Calculated properties

SiO2 (P6222), +3% biaxial strain in the (10-10) plane, other dimensions held
functional: r2SCAN+D3(BJ)
theoretical min. direct gap: 5.965 eV
expt.: unstrained SiO2 (P42/mnm): optical gap 8.75 eV (single crystal, 290 K, optical absorption threshold)

BaAg$_{2}$Se$_{2}$ (I4/mmm), biaxially strained by +1% in the (001) plane
functional: HSE06@PBE
theoretical min. direct gap: 1.250 eV